DFT results

cubic MnFeNi$_{6}$ in Fm$\bar{3}$m was studied in DFT (PBEsol), where its density of states within about 0.2 eV of the Fermi level equals 0.791 states/eV per atom, its spin polarisation near the Fermi level equals -28.63 % and its largest spin moment on one atom equals 3.067 μB. TiIn in P4/mmm (+0.75% uniaxial strain along [100]) was studied in LAK, where its density of states within about 0.2 eV of the Fermi level equals 0.651 states/eV per atom and its mean Fermi velocity equals 4.404 10⁵ m/s. B2 WMo in Pm-3m was studied in revTPSS (remark: doubtful: it includes the strain energy of another functional's geometry), where its energy relative to the Cmmm order equals -2.629 meV/atom. orthorhombic aluminum antimonide (AlSb) in Cmcm was studied in r2SCAN meta-GGA, where its volume equals 25.0 Å³ per atom. In experiments on AlSb (F-43m), the volume is 28.86 Å³/atom (diffraction). Pt2Ni2GeSi3 in Pm was studied in DFT (PBE), where its shortest distance from Ni to its first shell of neighbours equals 2.312 Å and its longest distance from Ni to its first shell of neighbours equals 2.927 Å. Within RPBE+D3, hexagonal aluminium phosphide (AlP) in P6$_{3}$mc (with the lattice vectors of AlAs) is found to have a bulk modulus of 50 GPa. When unstrained AlP (F-43m) is measured, the bulk modulus is 95 GPa. Within PET-OMat-S (machine-learned potential), rhombohedral CoNi$_{4}$Si$_{10}$ in R$\bar{3}$m is found to have a shear modulus (Hill average) of 44.66 GPa, a Young's modulus (Hill average) of 121.5 GPa, an elastic constant C11 of 211.1 GPa, an elastic constant C12 of 115.7 GPa, an elastic constant C13 of 107.5 GPa and an elastic constant C33 of 218.9 GPa. Within rVV10, Ge2C3 in R-3m (on the lattice of Si2C3) is found to have a density of states within about 0.2 eV of the Fermi level of 0.151 states/eV per atom. Within DFT (PBEsol), CuTiS2 in R-3m (on the lattice of CuCrS2) is found to have a mean distance to the nearest neighbour of 2.139 Å and a mean distance from the Ti site to its 6 nearest neighbours of 2.403 Å. Na4BN2Cl in P4/mmm (on the lattice of Cu4BN2Cl) was studied in DFT (PBEsol), where its mean distance to the nearest neighbour equals 1.836 Å and its mean distance from the Na site to its 2 nearest neighbours equals 2.010 Å. Within DFT-LDA, cubic BST50 (BaSrTi$_{2}$O$_{6}$) in Fm$\bar{3}$m (biaxial ε$_{∥}$ = -1.2%, (110) plane) is found to have an energy relative to the unstrained cell of 4.825 meV/atom and a mean in-plane stress, positive in tension of -5.152 GPa. alpha-cristobalite SiO2 in P41212 was studied in LAK, where its calculated smallest direct gap equals 5.939 eV. Experiment gives SiO2 (P42/mnm) an optical gap of 8.75 eV (single crystal, 290 K, optical absorption threshold). CuAu-ordered Ga$_{2}$PAs (-3% biaxial strain in (001), no Poisson relaxation) was studied in DFT (PBEsol), where its lowest optical phonon at the zone centre (negative if imaginary) equals 74.02 cm⁻¹. Within PBE+U, tetragonal Dy$_{2}$Cr$_{2}$O$_{7}$ in I4$_{1}$/a is found to have a volume of 11.5 Å³ per atom. Within PET-OMat-S (machine-learned potential), wurtzite GaSb in P63mc (-1% biaxial strain in the (10-10) plane) is found to have a lowest optical phonon at the zone centre (negative if imaginary) of 38.20 cm⁻¹. hexagonal HfTiN$_{2}$ in P$\bar{6}$m2 (biaxial ε$_{∥}$ = -2%, (11$\bar{2}$0) plane) was studied in MACE-MPA-0 (machine-learned potential), where its energy relative to the unstrained cell equals 15.95 meV/atom and its mean in-plane stress, positive in tension equals -12.41 GPa. rhombohedral cuprous aluminate (CuAlO$_{2}$) in R3m was studied in MACE-MPA-0 (machine-learned potential), where its elastic constant C44 equals 22.84 GPa. Within DFT (PBEsol), orthorhombic Fe$_{2}$PtNi in Cmmm (under uniaxial strain of -3% in the [001] direction, other dimensions fixed) is found to have a density of states within about 0.2 eV of the Fermi level of 0.621 states/eV per atom, a mean Fermi velocity of 4.390 10⁵ m/s, a spin polarisation near the Fermi level of -43.32 % and a largest spin moment on one atom of 2.753 μB. Within PET-OMAD-S (machine-learned potential), orthorhombic SrTiPt$_{2}$Ga$_{2}$ in Imm2 is found to have a lowest optical phonon at the zone centre (negative if imaginary) of 64.76 cm⁻¹. trigonal RuIrCo in P3m1 (3 GPa) was studied in SevenNet-0 (machine-learned potential), where its volume equals 13.2 Å³ per atom. Within PET-MAD-S 1.6 (machine-learned potential), trigonal PbSiP$_{2}$ in P3m1 is found to have a shear modulus (Hill average) of 9.17 GPa, a Young's modulus (Hill average) of 23.77 GPa, an elastic constant C11 of 93.44 GPa, an elastic constant C12 of 28.56 GPa, an elastic constant C13 of 2.03 GPa and an elastic constant C33 of 10.66 GPa. Within HSE06@PBE, tetragonal Ba$_{2}$HfPbO$_{6}$ in P4/mmm is found to have a calculated smallest direct gap of 1.758 eV. tetragonal chromium mononitride (CrN) in I4/mmm was studied in DFT (PBEsol), where its largest spin moment on one atom equals 2.133 μB. Measurements on CrN (orthorhombic antiferromagnetic, Pnma) find an ordered moment of 2.36 μB (for Cr, neutron diffraction). Within DFT (PBEsol), monoclinic PdNi$_{3}$Si$_{4}$ in Pm (biaxial ε$_{∥}$ = +3%, (001) plane) is found to have a longest distance from Ni to its first shell of neighbours of 2.822 Å and a strain normal to the (001) plane of -3.033 %.